First-principles data

## Ca₃MgTi₄O₁₂ in Pm, #6
HSE06 hybrid DFT results
formation energy per atom: -3.24 eV per atom

## cubic antiperovskite Ca3GeO in Pm-3m, Zr substituting for Ca, 1 in 21
r2SCAN meta-GGA results
energy of substitution: 1.94 eV

## Ga₂AlBAs₄ in R3m, #160, (112̄0) slab, thickness t = 9.6 Å
HSE06 hybrid DFT results
electron affinity χ: 4.16 eV

## VPt₅Ni₆ in Immm, #71, neutral platinum vacancy defect (site 3 of 3), 36-atom cell, μi = μi(pure element)
TM results
remark: doubtful: it includes the strain energy of another functional's geometry
formation energy E_f: 2.60 eV

## La₂AuSi₂ in C2/m, #12
r2SCAN meta-GGA results
formation energy per atom: -0.87 eV per atom

## Sr₂MnNi₃Ge₄ in C222, #21, substitutional zinc on the nickel site (5-fold site), 1 in every 9 substituted
PET-OMat-S (machine-learned potential) results
energy of substitution: 0.27 eV

## BiTaO₄ in P1̄, #2, substitutional arsenic on the tantalum site (site 2 of 2), As doping level: 25%
HSE06 hybrid DFT results
unit cell dimension a: 5.552 Å
lattice parameter b: 7.606 Å
lattice constant c: 7.667 Å
mean distance between the dopant and its 6 nearest neighbours: 1.848 Å
volume change per atom: -4.252 %

## Ti₃Rh₆Sn₂Ge in Immm, #71
LDA (VWN) results
remark: doubtful: it includes the strain energy of another functional's geometry
energy of mixing ΔE_mix (reference states: TiRh₂Sn and TiRh₂Ge, both in space group I4/mmm): -1.023 meV/atom

## Ta₂Ru in I4/mmm, #139
PET-MAD-S 1.6 (machine-learned potential) results
formation energy per atom: -0.32 eV per atom

## β-PbO₂, (110) slab, thickness t = 10.6 Å
DFT (PBEsol) results
remark: doubtful: the gap is so narrow that the bands may be crossed or inverted
theoretical band gap: 0.11 eV
lab value: bulk PbO2 (β, P42/mnm): optical gap 1.7 eV

## MoIr₂Co in I4/mmm, #139, (100) slab, thickness t = 7.6 Å
r2SCAN meta-GGA results
γ_surf: 3.23 J m-2

## Mg5Ag2Zn in Pbam, Cu substituting for Zn, 1 in 4
HSE12s results
density of states within about 0.4 eV of the Fermi energy: 0.255 states/eV per atom

## CaHg₂ in P6/mmm, #191, neutral calcium vacancy defect, 36-atom host supercell, Hg-rich regime
DFT (PBEsol) results
formation energy E_f: 0.64 eV

## CeNi2Al3 in P6/mmm, Lu substituting for Ce, 1 in 6
DFT (PBEsol) results
energy of substitution: -0.10 eV

## NaCuClI in P3m1, #156, substitutional selenium on the iodine site, 1 in every 9 substituted
r2SCAN meta-GGA results
unit cell dimension a: 4.319 Å
lattice constant c: 7.002 Å
mean distance between the dopant and its 3 nearest neighbours: 2.342 Å
volume change per atom: -1.543 %

## Cs₂AgCuBr₆ in I4/mmm, #139, (100) slab, thickness t = 7.4 Å
HSE06 hybrid DFT results
ionisation energy: 6.96 eV

## K₂AgAuSeS in Cm, #8
r2SCAN meta-GGA results
theoretical band gap: 0.71 eV

## Co5B2P in Fmmm, Ru substituting for Co (4-fold site), 1 in 20
DFT (PBEsol) results
remark: doubtful: it relaxed to a cell whose proportions differ from the given one's by over 8%
energy of substitution: 1.13 eV

## ordered Ta₀.₃₇₅Nb₀.₆₂₅ in P4/mmm, #123
r2SCAN meta-GGA results
density of states within about 0.2 eV of the Fermi energy: 1.365 states/eV per atom

## Ti₆Sn₂O in Fm3̄m, #225, neutral tin vacancy defect, 36-atom cell, μi = μi(pure element)
r2SCAN meta-GGA results
formation energy E_f: 2.91 eV

## Co₂FeSi in P4/mmm, #123
TM results
density of states within about 0.4 eV of the Fermi energy: 0.540 states/eV per atom
DOS spin polarization near EF: -29.78 %
largest on-site spin moment: 2.739 μ_B
lab value: Co2FeSi (L2_1 full Heusler, Fm-3m): ordered moment 2.6 μB (for Fe, 300 K, XMCD at L2)

## NbTi₂Si₂C₅ in P3m1, #156, substitutional germanium on the silicon site (site 1 of 2), 1 in every 8 substituted
r2SCAN meta-GGA results
density of states within about 0.4 eV of the Fermi energy: 0.306 states/eV per atom

## WMo4Ge10 in Fmmm
SevenNet-l3i5 (machine-learned potential) results
V/N: 15.4 Å3/atom

## CaZnIn₄, film, in (110) orientation,, ~13 Å thick, indexed on the ordered crystal's axes
r2SCAN meta-GGA results
density of states within about 0.2 eV of the Fermi energy: 0.368 states/eV per atom

## MgRuO₄ in I4₁/a, #88
r2SCAN meta-GGA results
net magnetic moment μ: 0.32 μB/atom

## In₆GaTe₆Se in Cm, #8
DFT-LDA results
density of states within about 0.4 eV of the Fermi energy: 0.431 states/eV per atom

## Y₄Pd₂Ag in R3̄m, #166
HISS results
theoretical band gap: 0.00 eV

## CdAs2 in P41212, (001) surface, 10.3 Å film
TASK results
ionisation energy: 4.57 eV

## Ba₃Pd₂Ga₂ in Immm, #71
PET-OMAD-S (machine-learned potential) results
V/N: 28.8 Å3/atom

## Au₂PdSn in I4̄m2, #119, (100) slab, thickness t = 4.1 Å
r2SCAN+SOC results
remark: doubtful
density of states within about 0.2 eV of the Fermi energy: 0.351 states/eV per atom

## Ti₂TaRuAl₄ in Pmm2, #25, substitutional molybdenum on the tantalum site, 1 in every 4 substituted
r2SCAN meta-GGA results
unit cell dimension a: 3.914 Å
lattice parameter b: 3.880 Å
lattice constant c: 8.157 Å
mean distance between the dopant and its 12 nearest neighbours: 2.772 Å
volume change per atom: -0.636 %

## BaGe₆ in P2₁/m, #11, neutral boron interstitial, 28-atom host supercell, Ba-rich regime
rev-vdW-DF2 results
remark: doubtful: it includes the strain energy of another functional's geometry
formation energy E_f: 2.16 eV